## skippenite (Bi2Se2Te)
PBE+D3(BJ) results
lattice constant a: 4.229 Å
lattice constant c: 28.84 Å
density: 7.847 g/cm³
mean distance to the nearest neighbour: 2.947 Å
mean spacing of the layers: 9.612 Å
measured: a = 4.183, c = 29.137 Å (tetradymite-type), density 7.94 g/cm³ (tetradymite structure, from X-ray cell)

## monoclinic As2Te3
PBE results
lattice constant a: 14.86 Å
lattice constant b: 4.063 Å
lattice constant c: 10.09 Å
density: 5.840 g/cm³
mean distance to the nearest neighbour: 2.739 Å
β of the conventional cell: 95.83 °
measured: a = 14.337, b = 4.015, c = 9.887 Å (powder diffraction, on the paper's own axes), density 6 g/cm³ (300 K)

## HfGeSi4N8 (F-43m), O substituting for N (next to 1 Hf and 3 Si), 6.25% O
PBEsol results
lattice constant a: 8.091 Å
mean distance from the doped site to its 4 nearest neighbours: 1.967 Å
change in volume per atom: 0.847 %

## Cd1 Cs1 La1 N2 (Cmc2_1, No. 36)
PBEsol results
lattice constant a: 3.702 Å
lattice constant b: 18.20 Å
lattice constant c: 6.173 Å
density: 6.585 g/cm³
mean distance to the nearest neighbour: 2.434 Å
shortest distance between two atoms: 2.248 Å

## Ag3Cu3N2 (P-4m2), Cd substituting for Ag (site 2 of 2), 1 in 12
PBE results
lattice constant a: 4.095 Å
lattice constant c: 8.299 Å
mean distance from the doped site to its 2 nearest neighbours: 2.396 Å
change in volume per atom: 1.806 %

## β-Ge3N4 (P63/m), Ga substituting for Ge, 1 in 12
PBE results
lattice constant a: 8.172 Å
lattice constant c: 3.111 Å
mean distance from the doped site to its 4 nearest neighbours: 1.909 Å
change in volume per atom: 1.000 %

## La1 Lu1 O3 (P3m1, No. 156), lutetium-site scandium, 1 out of 6
PBE results
lattice constant a: 3.756 Å
lattice constant c: 5.998 Å
mean distance from the doped site to its 4 nearest neighbours: 2.075 Å
change in volume per atom: -0.428 %

## NiCoS2 (P-3m1)
PBEsol results
lattice constant a: 3.359 Å
lattice constant c: 5.058 Å
density: 6.106 g/cm³
mean distance to the nearest neighbour: 2.296 Å
shortest distance between two atoms: 2.276 Å

## S2 W1, tungsten-site indium in a sheet, 1 out of 12
PBE results
lattice constant a: 3.238 Å
height between the outermost atoms: 3.170 Å
mean distance from the doped site to its 6 nearest neighbours: 2.610 Å
change in area per atom: 3.199 %

## CuAu-type NiPt
PBEsol results
lattice constant a: 2.682 Å
lattice constant c: 3.565 Å

## SnGe2SeTe2 (P3m1)
LDA results
lattice constant a: 4.129 Å
lattice constant c: 10.43 Å

## AgSb2AlTe5 (P3m1), Zn substituting for Al, 1 in 4
r2SCAN+rVV10 results
lattice constant a: 4.192 Å
lattice constant c: 17.08 Å
mean distance from the doped site to its 6 nearest neighbours: 2.917 Å
change in volume per atom: 0.077 %

## tetragonal BiOI, bismuth-site lead, 1 out of 8
rev-vdW-DF2 results
lattice constant a: 4.009 Å
lattice constant c: 9.434 Å
mean distance from the doped site to its 4 nearest neighbours: 2.528 Å
change in volume per atom: 2.203 %

## As1 Ga1 In1 P1 (P3m1, No. 156)
PBEsol results
lattice constant a: 4.061 Å
lattice constant c: 13.47 Å

## Sr2HfTiO6 (I4/m), Bi substituting for Ti, 1 in 4
PBEsol results
lattice constant a: 5.697 Å
lattice constant c: 8.044 Å
mean distance from the doped site to its 6 nearest neighbours: 2.164 Å
change in volume per atom: 3.504 %

## alpha-GaF3
PBE results
lattice constant a: 5.089 Å
lattice constant c: 13.38 Å
measured: a = 5.012, c = 12.99 Å (293 K, diffraction)

## Mo1 Ti1 (Pm-3m, No. 221), molybdenum-site vanadium, 1 out of 16
PBEsol results
lattice constant a: 3.124 Å
mean distance from the doped site to its 8 nearest neighbours: 2.712 Å
change in volume per atom: -0.177 %

## Fe1 Mn1 Se2 (P-4m2, No. 115)
rev-vdW-DF2 results
lattice constant a: 3.543 Å
lattice constant c: 5.769 Å
density: 6.161 g/cm³
mean distance to the nearest neighbour: 2.373 Å
mean spacing of the layers: 5.769 Å

## As4 In5 P1 (Cm, No. 8), indium-site zinc (site 1 of 5), dopant: Zn, 10%
r2SCAN results
lattice constant a: 14.07 Å
lattice constant b: 4.242 Å
lattice constant c: 10.44 Å
mean distance from the doped site to its 4 nearest neighbours: 2.448 Å
change in volume per atom: -2.681 %

## Cd1 Te2 Zn1 (R3m, No. 160), zinc-site antimony, 1 out of 7
PBE results
lattice constant a: 4.584 Å
lattice constant c: 22.25 Å
mean distance from the doped site to its 4 nearest neighbours: 3.041 Å
change in volume per atom: 3.789 %

## O5 Ru1 W1 (Amm2, No. 38)
PBEsol results
lattice constant a: 3.733 Å
lattice constant b: 3.909 Å
lattice constant c: 12.29 Å

## Ge1 N4 Si2 (P2_1/m, No. 11)
PBEsol results
lattice constant a: 7.744 Å
lattice constant b: 2.966 Å
lattice constant c: 7.775 Å
density: 3.954 g/cm³
mean distance to the nearest neighbour: 1.749 Å
β of the conventional cell: 119.6 °

## γ-GaSe, gallium-site mercury (site 2 of 2), 1 out of 14
PBE+D3(BJ) results
lattice constant a: 3.815 Å
lattice constant c: 23.41 Å
mean distance from the doped site to its 4 nearest neighbours: 2.658 Å
change in volume per atom: 0.080 %

## Ge1 Si1 Ti1 (Fdd2, No. 43)
PBEsol results
lattice constant a: 4.876 Å
lattice constant b: 8.616 Å
lattice constant c: 8.356 Å
density: 5.622 g/cm³
mean distance to the nearest neighbour: 2.568 Å
shortest distance between two atoms: 2.568 Å